Formula, Symmetry, System, Theory, Remark, Result, expt.
copper aluminum oxide, I-42d, (101) face, r²SCAN, -, surface energy 1.2 J/m2, -
Sr2Nd4Y2Bi4O6Te, I4/mmm, -, r²SCAN, -, reflectance at 633 nm 43 %; contrast of the reflectance between polarisations at 633 nm 25 points; redness a* less yellowness b* 38, -
Zn7Fe, Fm-3m, -, "Meep, on r²SCAN", -, wire-grid extinction ratio at 193 nm 5.7 dB; wire-grid transmittance at 193 nm 27 %, -
ordered Cd0.25Zn0.75S, P-43m, -, r²SCAN, -, "largest coupling of a longitudinal thickness vibration 0.5 %; largest longitudinal piezoelectric strain coefficient 2.6 pC/N; largest longitudinal piezoelectric stress coefficient 0.21 C/m²; largest transverse coefficient e31,f of a clamped film 0.18 C/m²; largest longitudinal piezoelectric voltage coefficient 33.4 mV m/N; largest harvesting figure e31,f²/ε 0.4 GPa", -
GdAu3O6, P31m, -, HSE, -, volume 13 Å³/atom, -
1T-platinum disulfide, P-3m1, "gap: HSE06, wavelength: 1550, height: 310", "r²SCAN+rVV10 with the gap of HSE06, with independent particles", -, highest principal refractive index at 1550 nm 4.03, -
Y2Ti2O5S2, I4/mmm, -, G0W0 with spin-orbit coupling, -, calculated band gap 2.6 eV, "band gap 1.9 eV (Ruddlesden-Popper type layered perovskite, tetragonal, powder, UV-vis diffuse reflectance spectroscopy)"
Cr4Na7O8, P-3m1, -, "r²SCAN, from the Fermi surface", -, mean plasma frequency 3.28 eV, -
Sr2TiTaO6, I4/m, start: r²SCAN, G0W0 from r²SCAN, -, quasiparticle weight Z at the Fermi level by G0W0 from r2SCAN 0.57; narrowing of the bands at the Fermi level by G0W0 from r2SCAN 5 %; occupied bandwidth by G0W0 from r2SCAN 0.59 eV, -
ThNd7B48, P4/mmm, -, r²SCAN, -, contrast of the reflectance between polarisations at 555 nm 2 points, -
SnAs2, Pnma, -, r²SCAN, -, net magnetic moment 0.0 μB/atom, -
AgLaO2, P63/mmc, -, "r²SCAN, at 300 K with vibrations", -, volume at 300 K with vibrations by r2SCAN 19.54 Å³ per atom, -
chalcopyrite ZnGeSb2, -, (101) face, r²SCAN+rVV10, may be polar, surface energy 0.8 J/m2, -
ordered MnGe0.5Si0.5, P21, (100) face, r²SCAN, -, surface energy 1.3 J/m2, -
NaTlMg6Se2S6, Fm-3m, -, r²SCAN, -, density 3.89 g/cm³; energy above competing phases 99 meV/atom; cohesive energy 3.59 eV/atom, -
BaTe2O6, Cmcm, start: r²SCAN, GW (G0W0 from r²SCAN), -, calculated band gap 4.1 eV, -
CuTmO2, R-3m, temperature: 300, Boltzmann equation in r²SCAN+U, -, "mean lattice thermal conductivity in r2SCAN+U at 300 K 23.4 W/(m K); lattice thermal conductivity in its worst direction at 300 K by the Boltzmann equation in r2SCAN+U 21.86 W/(m K); ratio of the best direction's lattice thermal conductivity to the worst's at 300 K by the Boltzmann equation in r2SCAN+U 1.21; mean width of the phonons, as a share of their frequency, at 300 K by the Boltzmann equation in r2SCAN+U 1.31 %; share of the lattice thermal conductivity that is tunnelling between modes at 300 K by the Boltzmann equation in r2SCAN+U 0.40 %", -
Sc7Y6Te8Se6, R-3, (2-1-13) face, r²SCAN, -, work function 3.1 eV, -
BiPO6FI, P21/c, -, r²SCAN+rVV10, -, bulk modulus 40 GPa, -
Ta2ScS6, C2/m, -, r²SCAN+rVV10, -, formation energy -1.4 eV/atom, -
Be3SiAs2Te2, I-42d, -, r²SCAN+rVV10, -, formation energy -0.4 eV/atom, -
BiPbTeI3, P-4m2, (211) face, r²SCAN+rVV10, -, surface energy 0.3 J/m2, -
SnZrTe3, Fddd, -, HSE, -, net magnetic moment 0.0 μB/atom, -
Be5MgN4, R3m, -, r²SCAN, -, formation energy -1.2 eV/atom, -
Bi3Sb6Te, R3m, -, r²SCAN+rVV10, -, plasma frequency along a 5.16 eV; plasma frequency along b 5.16 eV; plasma frequency along c 3.51 eV; highest plasma frequency of any direction 5.16 eV, -
MnCu2Gd2La2O10, P21/c, -, r²SCAN+U, -, calculated band gap 0.6 eV, -
AlSc3O, Pm-3m, spin-orbit: if heavy, r²SCAN with the coupling to phonons, -, "Sommerfeld coefficient γ in r2SCAN, with any correction for spin-orbit coupling 10.64 mJ/(mol K²)", -
2H-molybdenum disulfide, -, -, r²SCAN+D4, -, net magnetic moment 0.0 μB/atom, -
bismuthinite (Bi2S3), Pnma, -, HSE, -, calculated band gap 2.0 eV, band gap 1.3 eV (direct)
lead metaniobate, Pbcn, (100) face, r²SCAN, -, ionization energy 5.1 eV, -
V3TiO, P4/nmm, compare: mixture, RPBE, -, band gap in RPBE 0.00 eV, -
MoCsBr4, R3m, -, r²SCAN, -, volume 36 Å³/atom, -